First-principles data

NaSb2 (space group Fd-3m) was studied in r²SCAN, where its density equals 4.894 g/cm³, its mean distance to the nearest neighbour equals 3.357 Å, its lattice constant a equals 8.977 Å and its mean distance from the Sb site to its 6 nearest neighbours equals 3.174 Å.
hexagonal ordered Sn₀.₂₅Si₀.₂₅Ge₀.₅ (space group P6₃mc) (under biaxial strain of -1.6% in the (0001) plane) was studied in LDA, where its density of states within about 0.2 eV of the Fermi level equals 0.064 states/eV per atom.
tetragonal tin copper oxide (SnCuO₂) (space group P4mm) was studied in r²SCAN+D3(BJ), where its density of states within about 0.2 eV of the Fermi level equals 0.240 states/eV per atom and its mean Fermi velocity equals 5.089 10⁵ m/s.
Within optB88-vdW, Ge2Si (space group I4/mmm) is found to have a volume of 20.4 Å³/atom.
trigonal ordered CrW₀.₅Mo₀.₅N₂ (space group P3m1) (ordered, space group P3m1, 9% unlike pairs) was studied in GGA-PBE, where its density of states within about 0.4 eV of the Fermi level equals 0.580 states/eV per atom.
KMnPO4 (space group P-1) was studied in r²SCAN, where its net magnetic moment equals 0.00 μB/atom.
When LaAs (Fm-3m) is measured, the volume is 28.72 Å³/atom (diffraction). rock salt lanthanum monoarsenide (space group Fm3̄m) was studied in rSCAN, where its volume equals 29.8 Å³/atom.
As measured, unstrained MgF2 (P42/mnm) has a band gap of 12.4 eV (reflectance). tetragonal magnesium difluoride (under biaxial strain of -3.6% in the (001) plane) was studied in GW (G0W0@PBE), where its calculated band gap equals 11.64 eV.
In the lab, unstrained SnS1.25Se0.75 (alloy, P-3m1) shows an optical gap of 1.71 eV (300 K, piezoreflectance). trigonal ordered SnS₁.₂₅Se₀.₇₅ (space group P3m1) (under biaxial strain of -1% in the (0001) plane) was studied in PBE+D3(BJ), where its calculated band gap equals 0.24 eV.
TaWN2 (space group P-6m2) (-2.25% biaxial strain in the (10-10) plane) was studied in PET-MAD-S 1.6 (machine-learned potential), where its volume equals 10.2 Å³/atom.
Sn2Si5Ge7 (space group Imm2) (Imm2 order with 29% unlike pairs) was studied in GFN1-xTB (tight binding), where its volume equals 24.4 Å³/atom.
hexagonal NbP (niobium monophosphide) (space group P6̄m2) was studied in GGA-PBE, where its density of states within about 0.2 eV of the Fermi level equals 0.252 states/eV per atom and its mean Fermi velocity equals 3.174 10⁵ m/s.